RS-DDH run on Nb2MoO8 [P1] finished: calculated widest DOS gap near the Fermi level EF = 3.549 eV, calculated energy gap between occupied and unoccupied states = 3.549 eV
HSE06+D3(BJ) run on GaS [R-3m] finished: calculated widest DOS gap near the Fermi level EF = 2.237 eV, calculated energy gap between occupied and unoccupied states = 2.237 eV [observed: GaS (3-layer polytype, R-3m): band gap 2.55 eV (film, room-temperature photoluminescence)]
WC run on KYIn2I6 [R3], neutral I vacancy (4-fold site), 30-atom cell finished: calculated widest DOS gap near the Fermi level EF = 1.869 eV, calculated energy gap between occupied and unoccupied states = 0.532 eV
r²SCAN+rVV10 run on LiAgAl2Se4 [I-42m] finished: calculated widest DOS gap near the Fermi level EF = 2.084 eV, calculated energy gap between occupied and unoccupied states = 2.084 eV
DD-RSH-CAM run on Y2Sc4InN7 [C2/m] finished: calculated widest DOS gap near the Fermi level EF = 1.693 eV, calculated energy gap between occupied and unoccupied states = 1.693 eV
BLYP+U run on LaScTl2Se4 [P2/m], Cd substituting for Tl (site 2 of 2), 1 in 8 (remark: doubtful: the moment doesn't fit the electron count, so bands are partly filled on this k-mesh) finished: calculated widest DOS gap near the Fermi level EF = 0.544 eV, calculated energy gap between occupied and unoccupied states = 0.000 eV
HSE12 run on Ga6AlN7 [R3m], Si substituting for N (site 1 of 7), 4.76% Si (remark: doubtful: a missing or small moment may come from starting with too little spin, or none) finished: calculated widest DOS gap near the Fermi level EF = 1.495 eV
DD-r²SCANH run on Sr2ScTaO6 [C2/m] finished: calculated widest DOS gap near the Fermi level EF = 5.986 eV, calculated energy gap between occupied and unoccupied states = 5.986 eV